Simulation summary

r2SCAN predicts that VNiO4 (P2/c) has a formation energy of -1.86 eV per atom. vdW-DF-cx predicts that Zn2Ru2LaC (P4/mmm) has an elastic constant C33 of 251.0 GPa, an elastic constant C44 of 73.11 GPa, a Poisson's ratio (Hill average) of 0.261, a longitudinal speed of sound in a polycrystal of 5.808 km/s, a transverse speed of sound in a polycrystal of 3.304 km/s and an elastic Debye temperature of 438.5 K. TASK gives NbTlBa2O6 (R-3) ([0001] axis strained uniaxially by +0.8%) (remark: doubtful) a hole mass (harmonic mean over directions) of 0.695 m_e. PET-OMAD-S (machine-learned potential) predicts that CuMg3Ba4 (P4/mmm) has a lowest optical phonon at the zone centre (negative if imaginary) of 28.99 cm⁻¹. r2SCAN predicts that CoZn6Pd (P4/mmm) (at 10 GPa) has a lattice constant a of 3.680 Å, a lattice constant c of 7.319 Å, a density of 9.341 g/cm³, a mean distance to the nearest neighbour of 2.551 Å, a shortest distance from Zn to its first shell of neighbours of 2.534 Å and a longest distance from Zn to its first shell of neighbours of 2.657 Å. HSE12s predicts that NiPd4Mn (P-1) has a magnetic moment of 0.17 μB per atom. OFR2 predicts that Nb4V2Mo3 (P-3m1) (+1% biaxial strain in the (0001) plane) has a density of states within about 0.2 eV of the Fermi level of 1.050 states/eV per atom. PBEsol predicts that Fe6CoPt2Ni (P4mm) (at 5 GPa) has a magnetic moment of 1.90 μB per atom. MACE-MPA-0 (machine-learned potential) gives Ru2Ge (P-62m) a volume of 14.6 Å³ per atom. r2SCAN gives AlPtMnNb (F-43m) a volume of 15.5 Å³ per atom. HSE06 predicts that rhombohedral double perovskite TaBiBa2O6 (at a pressure of 6 GPa) has a computed band gap of 3.47 eV. In the lab, TaBiBa2O6 (R-3) shows a band gap of 3.2 eV (film, 40 nm, optical absorption). TM gives Mg2Pd5Ag3Au2 (Cm) (at 2.5 GPa) a density of states within about 0.4 eV of the Fermi level of 0.363 states/eV per atom. WC predicts that Sn3Pb3C4Ge2 (Pmm2) (-2% uniaxial strain along [100]) has a density of states within about 0.4 eV of the Fermi level of 0.161 states/eV per atom. PET-OMat-S+D3(BJ) (machine-learned potential) predicts that Au2N4TeSe (P1) has a volume of 25.0 Å³ per atom. MACE-MPA-0 (machine-learned potential) gives PtDySb (I-4m2) ([001] axis strained uniaxially by -1%) an energy relative to the unstrained cell of 0.930 meV/atom and a uniaxial stress, positive in tension of -1.256 GPa. MACE-MPA-0 (machine-learned potential) predicts that Ru3Ta4 (P6/mmm) has a volume of 16.4 Å³ per atom. PET-OMat-S (machine-learned potential) gives TaWAl10 (P312) a volume of 15.8 Å³ per atom. PBEsol predicts that NaAlSiSe4 (I-4) has an elastic Debye temperature of 202.5 K. GW (G0W0 from PBEsol) predicts that Rb2TeBr2Cl2I2 (C2/m) ([010] axis strained uniaxially by -4.5%) has a computed smallest direct gap of 3.524 eV. PBEsol gives In3Pd4Co (P2/m) a shortest distance from Co to its first shell of neighbours of 2.695 Å and a longest distance from Co to its first shell of neighbours of 2.912 Å. PBEsol predicts that Ga5FeZr6 (Immm) has a longitudinal speed of sound in a polycrystal of 4.906 km/s, a transverse speed of sound in a polycrystal of 2.507 km/s and an elastic Debye temperature of 320.6 K. r²SCAN+rVV10 gives Al3CuCo2 (P4/mmm) ((100) in-plane biaxial strain of +0.75%) a computed band gap of 0.00 eV. PBEsol predicts that LTO NiLa2O4 (remark: doubtful: it relaxed to a cell whose proportions differ from the given one's by over 8%) has a magnetic moment of 0.08 μB per atom. sX-LDA predicts that Sr3GeO (Pnma) (biaxially strained by +1.5% in the (001) plane, cell otherwise fixed) has a computed band gap of 0.49 eV.